Simulation summary

1. La3P2N in Pnma, orthorhombic: HSE06 formation energy -1.58 eV per atom
2. Ta2Nb3Ni17TlSb2 in P4/mmm, tetragonal: r²SCAN mass density 9.87 g/cm3, E_hull (compound itself excluded from the hull) 49 meV atom⁻¹, atomization energy per atom 5.10 eV per atom, electronic DOS g(E_F) 0.42 per eV per atom
3. CaMgSn2N4 in R-3m, rhombohedral: HSE06 calculated direct band gap 2.99 eV, bandgap calculated with spin–orbit coupling (SOC) 2.95 eV
4. Ti4(CN2)N4 in Immm, orthorhombic, (101) facet: r²SCAN γ_surf 0.85 J m-2
5. ReBr3 in R-3m, (11-23) surface: the study of adsorption in HSE06 (starting from r²SCAN+rVV10's structures) E_ads of CO (HSE06) -0.25 eV
6. CaNi3Zn8 in C2, slab: large: r²SCAN r²SCAN adsorption energy of C 2.69 eV, r²SCAN adsorption energy of O -0.89 eV, r2SCAN adsorption energy of C relative to that of O 3.58 eV
7. NaNbO3 in R3c: r²SCAN+rVV10 calculated direct band gap 3.32 eV [experiment: NaNbO3 (Pbcm): smallest direct gap 4.45 eV (295 K, spectroscopic ellipsometry)]
8. Hf5Si3B in P63/mcm, hexagonal, (11-20) facet: r²SCAN work function φ 4.38 eV
9. Sr4Co3IrO12 in Im-3m, cubic: r²SCAN formation energy -1.94 eV per atom
10. cesium chromate in Pnma, orthorhombic: r²SCANh atomic volume 21.2 Å^3/atom [experiment: volume 20.71 Å³/atom (diffraction)]
11. CuMgInTe3 in Cm, monoclinic, (51-2) facet: r²SCAN+rVV10 γ_surf 0.47 J m-2
12. CaSc3O5 in Cmcm, orthorhombic, (012) facet: r²SCAN work function φ 3.68 eV